Calculated properties

compound	symmetry	case	measured	method	remark	result
Ni3Fe	I4/mmm	-2.4% biaxial strain in the (001) plane	-	PBEsol	-	lattice parameter a 3.401 Å; lattice constant c 7.162 Å; ρ 9.299 g/cm^3; average nearest-neighbor distance 2.405 Å; shortest Ni nearest-neighbour distance 2.405 Å; longest Ni–X distance (X = first-shell neighbor) 2.469 Å
zincblende aluminum phosphide	-	+1% isotropic strain within the (110) plane	-	MACE-MPA-0 (machine-learned potential)	-	E_strain 2.385 meV atom⁻¹; mean in-plane stress σ_∥ (positive = tensile) 1.838 GPa
Hf2Ti2VN5	No. 139	(001)-plane biaxial strain: +2%, cell clamped out of plane	-	PBEsol	-	average nearest-neighbor distance 2.080 Å; shortest Ti nearest-neighbour distance 1.983 Å; longest Ti–X distance (X = first-shell neighbor) 2.269 Å
ordered AlP0.5Sb0.5	No. 160	+1% isotropic strain within the (0001) plane	-	PBEsol	-	E_strain 2.094 meV atom⁻¹; mean in-plane stress σ_∥ (positive = tensile) 1.359 GPa
TiZr5N6	No. 12	-	-	LDA	-	density of electronic states g(E) within roughly 0.4 eV on either side of the Fermi level 0.343 states/eV per atom
TiS2	P-3m1	-	volume 18.96 Å³/atom (diffraction)	GFN1-xTB (tight binding)	doubtful: it relaxed to a cell whose proportions differ from the given one's by over 8%	atomic volume 17 Å³/atom
ordered Hf0.25Zr0.75O2	No. 38	-3% isotropic strain within the (001) plane	-	HSE06@PBE	-	computed band-gap energy 6.3 eV
TiNbAlC	P-6m2	+3% uniaxial strain along [0001]	-	PBEsol	-	atomic volume 14 Å³/atom